At the r2SCAN+rVV10 level, TlIn7Te4Se16 (space group I-4) shows a cell volume per atom of 28.6 Å³/atom.
At the HSE06 level, InO (space group Pbca) shows a cell volume per atom of 19.9 Å³/atom.
At the HSEsol level, Cs₁₆LiCu₁₅Se₁₆ (space group C2/m, No. 12) shows a cell volume per atom of 32.5 Å³/atom.
At the r2SCAN+rVV10 level, Nd₇DySe₈ (space group Fm-3m, No. 225) shows a cell volume per atom of 25.9 Å³/atom.
At the r2SCAN+U level, CaLaFeSbO6 (space group P1) shows a cell volume per atom of 12.7 Å³/atom.
According to r2SCAN, Ho₂Hg₃Pb₃ (space group Pmmm, No. 47) has a cell volume per atom of 25.5 Å³/atom.
At the r2SCAN level, Cs₃Ag₃Bi₂ (space group R-3m, No. 166) shows a cell volume per atom of 39.0 Å³/atom.
According to r2SCAN, ThZn12 (space group I4/mmm) has a cell volume per atom of 15.6 Å³/atom.
At the PBEsol level, Au2Ga (space group Cmc21) shows a cell volume per atom of 16.8 Å³/atom. Experiment gives Au2Ga (Cmc21) a volume of 16.81 Å³/atom (diffraction).
According to r2SCAN+rVV10, LuAgSe₂ (space group P2₁2₁2₁, No. 19) has a cell volume per atom of 23.4 Å³/atom.
According to r2SCAN, ScFeIr (space group Imma, No. 74) has a cell volume per atom of 15.7 Å³/atom.
According to r2SCAN, Cu₂GaO₂(BO₃) (space group P2₁/c, No. 14) has a cell volume per atom of 9.5 Å³/atom.
At the r2SCAN level, Li₂MnN₂ (space group Ibam, No. 72) shows a cell volume per atom of 10.0 Å³/atom.
At the r2SCAN+rVV10 level, BiSb₃Te₆ (space group R3m, No. 160) shows a cell volume per atom of 33.6 Å³/atom.
At the r2SCAN level, UMg₁₆Al₁₂ (space group I-43m, No. 217) shows a cell volume per atom of 19.9 Å³/atom.
According to r2SCAN, Cd₂GeSiP₄ (space group I-4, No. 82) has a cell volume per atom of 21.8 Å³/atom.